First-principles data

Crystal, Symmetry, Case, Method, Computed bandgap energy [eV], experimental value
rhombohedral Al₄C₃, -, uniaxially strained by -0.5% along [11̄00], DSH, 2.3, unstrained Al4C3 (R-3m): band gap = 3.0 eV (approximate value)
NbFe₄, I4/mmm, -, r2SCAN+SOC, 0.0, -
SrNbNO₂, I4cm, uniaxially strained by +1% along [110], DFT-HSE06, 2.7, "unstrained SrNbNO2 (alloy, I4/mcm): band gap = 1.9 eV (optical absorption edge)"
HfNbO₄, I4̄m2, at 4 GPa, AM05, 0.0, -
wurtzite AlP, P6₃mc, "(0001) in-plane biaxial strain of +2%, no out-of-plane cell relaxation", TASK, 2.9, "unstrained AlP (F-43m): band gap = 2.45 eV (300 K, indirect)"
NbPd₂Al, P4/mmm, -, SCAN, 0.0, -
Sr2Ga2Al2TeS7, Cm, -1.2% uniaxial strain along [100], DFT-PBEsol, 2.6, -
Nb2C, P-3m1, +1.6% biaxial strain in the (10-10) plane, MS-B86bl, 0.0, "unstrained NbC0.5 (alloy, orthorhombic): band gap = 0 eV (a metal, no gap)"
GeSi5N8, F-43m, at 2 GPa, evGW0@r2SCAN, 5.2, -
AlGaSb2O8, P2, +1% biaxial strain in the (001) plane, DFT-HSE06, 3.6, -
CsRbPtH₂, R3m, -, DFT-PBEsol, 2.4, -
full-Heusler Co₂FeAl, -, uniaxially strained by -1.5% along [111], DFT-HSE06, 0.0, -